{"compound": "Ba₅SrO₆", "space_group": "C2/m", "method": "G0W0 with the Bethe-Salpeter equation (from r2SCAN)", "calculated optical energy gap from BSE on top of G0W0 [eV]": 3.63, "lowest direct exciton energy (G0W0+BSE) [eV]": 3.63, "calculated exciton binding energy included in the optical gap [eV]": 0.38}
{"compound": "Ca3PdV4(PO4)8", "space_group": "C2/m", "method": "r2SCAN+U", "V/N [Å^3/atom]": 11.8}
{"compound": "Magnéli phase V₆O₁₁ (103)", "method": "r2SCAN+U", "surface formation energy [J m-2]": 0.83}
{"compound": "ordered Mg₀.₇₅Cd₀.₂₅S", "space_group": "P4̄3m", "method": "derived from HSE06, and from the study of self-trapping (r2SCAN+rVV10, with the carrier's self-interaction removed), with any spin-orbit correction", "calculated separation of the self-trapped hole level from the CBM (any SOC correction included in the gap) [eV]": 2.66}
{"compound": "Tl₂Ti₂O₅ (001)", "space_group": "C2/m", "method": "r2SCAN meta-GGA", "adsorption energy E_ads of H₂O on a surface metal or metalloid cation [eV]": -0.77}
{"compound": "Mg₆CdIn", "space_group": "P6̄m2", "method": "r2SCAN meta-GGA", "relative area of the {0001} form in the equilibrium morphology [%]": 25.7}
{"compound": "ZrNbCu (001)", "space_group": "P4/nmm", "method": "r2SCAN meta-GGA", "r²SCAN adsorption energy of H [eV]": -0.74, "ΔE_OH* (r2SCAN) [eV]": -1.381, "r2SCAN adsorption energy of H relative to that of OH [eV]": 0.65}
{"compound": "CdGaON", "space_group": "Pna2₁", "method": "the study of doping limits (r2SCAN+rVV10, against HSE06's band edges)", "p-type pinning level E_pin − E_VBM [eV]": 1.90, "E_CBM − E_pin for n-type doping [eV]": -1.07}
{"compound": "Sc₅Ni₄Ge₆ (012)", "space_group": "Immm", "system": "no spin", "method": "r2SCAN+rVV10", "surface formation energy [J m-2]": 1.61}
{"compound": "Ca₃IrZn₂ (101)", "space_group": "Pnma", "method": "RPBE", "DFT-RPBE adsorption energy E_ads of H [eV]": -0.44, "DFT-RPBE adsorption energy E_ads of O [eV]": -2.20, "difference in energy of adsorption (H minus O) at the GGA-RPBE level [eV]": 1.76}
{"compound": "IrTe2", "space_group": "P-3m1", "system": "(0001) surface", "experiment": "IrTe2 (P-3m1): work function 5.3 eV (single crystal, (001) face, 298 K, photoemission secondary-electron edge)", "method": "r2SCAN+rVV10", "workfunction [eV]": 5.15}
{"compound": "normal spinel MgAl₂O₄", "system": "Mg-site Li (Li_Mg)", "method": "the study of a defect in DD-RSH-CAM (on r2SCAN's structures)", "donor level below the CBM (DD-RSH-CAM) [eV]": 8.22, "E_A − E_VBM of the defect (DD-RSH-CAM) [eV]": 2.63, "distance of the deepest charge transition level from the closer band edge, calculated with DD-RSH-CAM [eV]": 2.63}
{"compound": "KZn₄As₂P", "space_group": "R3̄m", "method": "r2SCAN+rVV10", "V/N [Å^3/atom]": 20.7}
{"compound": "Zr₂Ni₇ (130)", "space_group": "C2/m", "system": "no spin", "method": "r2SCAN meta-GGA", "workfunction [eV]": 4.27}
{"compound": "ScSe3", "space_group": "P21/m", "method": "optB86b-vdW", "sliding energy barrier [meV/Å²]": 5.73, "sliding energy barrier (higher value if there are two interlayer gaps) [meV/Å²]": 5.73}
{"compound": "hatchite (TlAgPbAs₂S₅)", "method": "HSE06 hybrid DFT", "calculated minimum vertical gap between the valence and conduction bands [eV]": 2.42, "calculated band gap in the presence of spin-orbit coupling [eV]": 2.09}
{"compound": "CdGe₂O₅", "space_group": "P1̄", "method": "HSE06 hybrid DFT", "formation enthalpy [eV atom⁻¹]": -1.57}
{"compound": "Nd₄PdO₇", "space_group": "P1̄", "method": "r2SCAN meta-GGA", "remark": "4f moments left out", "total magnetic moment per atom [μB per atom]": 0.00}
{"compound": "ordered Mg₀.₂Hg₀.₈Te", "space_group": "Cmc2₁", "method": "r2SCAN+rVV10", "total magnetic moment per atom [μB per atom]": 0.00}
{"compound": "Zr₂Ti₂C₃ (101)", "space_group": "C2/m", "method": "r2SCAN meta-GGA", "surface formation energy [J m-2]": 1.99}
{"compound": "PbSc₂S₄", "space_group": "Pnma", "method": "HSE06 hybrid DFT", "calculated VBM–CBM gap [eV]": 2.40}
{"compound": "olivine LiMgPO₄", "method": "r2SCAN meta-GGA", "theoretical density [g/cm³]": 3.02, "ΔE vs. competing phases [meV per atom]": -20, "cohesive energy of the solid [eV atom⁻¹]": 5.34}
{"compound": "NaCu₃O₂", "space_group": "Ibam", "method": "r2SCAN+U", "formation enthalpy [eV atom⁻¹]": -0.86}
{"compound": "CuPS", "space_group": "Pnma", "method": "r2SCAN+rVV10", "bulk modulus B [GPa]": 93}
{"compound": "La₃SbN₂ (010)", "space_group": "Pmmn", "method": "r2SCAN meta-GGA", "surface formation energy [J m-2]": 0.75}
{"compound": "YPd2Si2", "space_group": "I4/mmm", "system": "(102) surface", "method": "r2SCAN+rVV10", "surface formation energy [J m-2]": 1.76}
{"compound": "TlCa₂Cl₅", "space_group": "Cmcm", "method": "r2SCAN+rVV10", "V/N [Å^3/atom]": 28.5}
{"compound": "Sc3Tc", "space_group": "P63/mmc", "system": "(11-21) surface", "method": "r2SCAN+rVV10", "workfunction [eV]": 3.26}
{"compound": "La2BiMn6Rh7O24", "space_group": "R-3", "method": "HSE06 hybrid DFT", "theoretical density [g/cm³]": 7.36, "ΔE vs. competing phases [meV per atom]": 53}
{"compound": "ordered GeTe₀.₅S₀.₅", "space_group": "R3m", "method": "HSE06 hybrid DFT", "calculated minimum vertical gap between the valence and conduction bands [eV]": 0.97, "calculated band gap in the presence of spin-orbit coupling [eV]": 0.70}
{"compound": "Cd₃In₂Te₆", "space_group": "C2", "method": "r2SCAN+rVV10", "theoretical density [g/cm³]": 5.76, "ΔE vs. competing phases [meV per atom]": 8, "cohesive energy of the solid [eV atom⁻¹]": 2.69}
{"compound": "Mg₁₈Zn₈WO₂₇", "space_group": "R3̄m", "method": "r2SCAN meta-GGA", "remark": "the magnetic order is undecided", "maximum on-site magnetic moment [μB]": 1.47, "magnetisation μ_0M [T]": 0.07, "spin polarization ratio at the Fermi energy (absolute value) [%]": 2, "magnetic energy difference ΔE = E_other − E_FM (lowest-energy other order) [meV per magnetic atom]": 0.0}